DFT results

compound, symmetry, system, lab value, functional, calculated VBM–CBM gap [eV]
rock-salt indium antimonide, -, +0.5% biaxial strain in the (001) plane, "unstrained InSb (ZnS type, F-43m): band gap = 0.17 eV (298 K)", LDA, 0.00
Pb6Se5Te, P3m1, -, -, r2SCAN, 1.16
Ga2 Se1 Te1, "P-3m1, #164", +2% biaxial strain in the (0001) plane, "GaTe0.5Se0.5 (alloy, monoclinic, C2/m): band gap = 1.8 eV (nanostructure, photoluminescence)", GLLB-SC, 0.54
As1 O4 Ta1, "Cmmm, #65", on the lattice of SbTaO4, -, TPSS, 1.50
Cd1 Nb1 O7 V1 Zn1, "P1, #1", "-3% biaxial strain in the (001) plane, other dimensions held", -, PBE, 2.91
yttrium scandium indium nitride (YSc2InN4), "I-4m2, #119", "+1.5% biaxial strain in the (001) plane, other dimensions held", -, r2SCAN, 1.20
NbSiC2, P-4m2, -, -, r2SCAN, 0.00
disodium hydrogen phosphate, "P2_1, #4", "+1% uniaxial strain along [010], other dimensions held", -, PBEsol, 4.79